Simulation summary

| Crystal | Symmetry | Case | Theory | Remark | Result | experiment |
|---|---|---|---|---|---|---|
| CsLi2Br3 | #115 | - | DFT-LDA | without LO-TO splitting | ω_max(Γ) 383 cm-1 | - |
| delafossite ScCuO2 | #166 | +4.5% equibiaxial strain in (0001) | r2SCAN meta-GGA | - | energy relative to the unstrained structure 34.20 meV per atom; ⟨σ∥⟩ (tension positive) 9.174 GPa | - |
| CsVAs2O7 | #5 | +1.5% equibiaxial strain in (010) | vdW-DF-cx | - | magnetic moment per atom 0.2 Bohr magnetons per atom | - |
| Pb4CdS4Te | #87 | uniaxial strain ∥ [100]: -0.5% | DFT (PBEsol) | - | electron band mass 0.21 m0 | - |
| InSeS | P21/c | - | HSE06 hybrid DFT | - | V/N 27 Å³ per atom | - |
| HfV3CN2 | Imm2 | on the lattice of HfNb3CN2 | PBEsol+DMFT | - | maximum PM-phase persistent d-shell moment 0.775 μB; largest instantaneous d-shell magnetic moment 2.072 μB; quasi-particle mass in units of the bare band mass 1.799 | - |
| Y2GeC | P63/mmc | - | DFT (PBEsol) | - | formation energy per atom -0.5 eV per atom | - |
| C8H6N2O2S4 | #2 | at a pressure of 4 GPa | PET-OMat-S+D3(BJ) (machine-learned potential) | - | V/N 10 Å³ per atom | C8H6N2O2S4 (P-1) at ambient pressure: volume 12.81 Å³/atom (298 K, diffraction) |